- CaPd7 (space group Fm-3m), Co substituting for Pd (next to 12 Pd), 1 in 28: DFT-HSE06 (remark: doubtful) spin polarization around the Fermi energy -46.41 %, net μ_spin per cell 8.823 μB
- Hf₂ZrTi₃N₆ (space group Cm): DFT-PBEsol compression modulus 273 GPa
- Ir₂RhCo₄Ni (space group P4/mmm), neutral cobalt on the nickel site, cell size N_atoms = 32: DFT-r2SCAN N(E) within ~0.4 eV of EF 0.930 states/eV per atom, spin polarization around the Fermi energy -48.55 %, net μ_spin per cell 47.64 μB, maximum site-projected spin moment 2.162 μB
- CsPbBr₃ (space group Cmcm): DFT-r2SCAN compression modulus 17 GPa [lab value: CsPbBr3 (orthorhombic perovskite, Pnma): bulk modulus 17.5 GPa (300 K, high-pressure synchrotron powder XRD)]
- MgTl₂SnS₄ (space group I-42m), tin-site titanium, 1/4 substitution: DFT-r2SCAN cell parameter a 7.907 Å, c-axis lattice parameter 6.523 Å, average distance from the dopant site to its 4 nearest neighbors 2.280 Å, volumetric strain based on volume per atom -0.741 %
- PdGeSe3 (space group C2/m): vdW-DF-cx average volume per atom 24.4 Å³/atom
- NbFe₄Pd (space group F-43m), neutral niobium on the palladium site, cell size N_atoms = 24: r2SCAN+rVV10 N(E) within ~0.4 eV of EF 0.812 states/eV per atom, spin polarization around the Fermi energy -26.06 %, net μ_spin per cell 33.02 μB, maximum site-projected spin moment 2.485 μB
- SnGeSe₄ (space group C2/c), two-dimensional (2D) nanosheet, layer count 2: N12 calculated direct gap Eg,dir 0.467 eV
- Mg₄NiZn (space group Fmmm), zinc-site gallium, 1/4 substitution: HISS N(E) within ~0.4 eV of EF 0.296 states/eV per atom
- La₂SbSe(11-20) surface (space group R-3m), film 4.4 angstroms in thickness: DFT-PBEsol E_vac − EF 2.92 eV
- AlVO₄ (space group C2/m), vanadium-site germanium, 1/6 substitution: DFT-r2SCAN ΔE_sub 4.99 eV
- Ti₂N(10-11) surface (space group P-31m), film 12.9 angstroms in thickness: DFT-r2SCAN surface energy γ 2.41 J m⁻²